DFT results

With DFT-r2SCAN, we obtain for MgCu5Au7 [Imm2] a calculated band gap of 0.00 eV.

With DFT-r2SCAN, we obtain for ScRhPt6 [P4/mmm] a shear modulus of 92.0 GPa, an E-modulus of 244 GPa, a transverse contraction ratio of 0.33, a mass density of 17.7 g/cm^3, a bulk modulus B of 236 GPa and a universal anisotropy index A^U of 0.33.

Calculations on Sr2LuSbO6 [C2/m] with DFT-r2SCAN yield an atomic volume of 13.8 Å³/atom.

With DFT-r2SCAN, we obtain for YCo3Ga2 [Cmmm] an atomic volume of 15.0 Å³/atom. In the lab, YCo3Ga2 (P6/mmm) shows a volume of 15.18 Å³/atom (diffraction).

With DFT-r2SCAN, we obtain for Rh3ZnIn2 [P4/mmm] an electronic DOS at the Fermi energy of 0.23 per eV per atom.

With DFT-r2SCAN, we obtain for tantalum phosphide (TaP) [P-6m2] an atomic volume of 15.8 Å³/atom.

Calculations on monoclinic cobalt diantimonide [P21/c] with DFT-r2SCAN yield an atomic volume of 20.1 Å³/atom.

With DFT-r2SCAN, we obtain for Ta5Nb2W [Pbam] an interband contribution to ε2 at 3 eV of 17 and an interband contribution to ε2 at 5 eV of 15.